DFT results

Ga7P4As3 (Cm), Hg substituting for Ga (site 7 of 7), 1 in 14 | revTPSS | calculated widest gap near the Fermi level: 0.960 eV | calculated gap between filled and empty levels: 0.000 eV
anticotunnite Li2O | HSE | calculated widest gap near the Fermi level: 7.546 eV | calculated gap between filled and empty levels: 7.546 eV; vs observed: Li2O (Fm-3m): band gap = 8.0 eV
Pt3Cs2S4 (#69), neutral point defect Pt_S, 36-site supercell | GGA-PBEsol | calculated widest gap near the Fermi level: 1.319 eV | calculated gap between filled and empty levels: 1.319 eV
BiRh2Ba3O9 (#164), neutral point defect Bi_i, 30-site supercell | mTASK | calculated widest gap near the Fermi level: 0.400 eV | calculated gap between filled and empty levels: 0.000 eV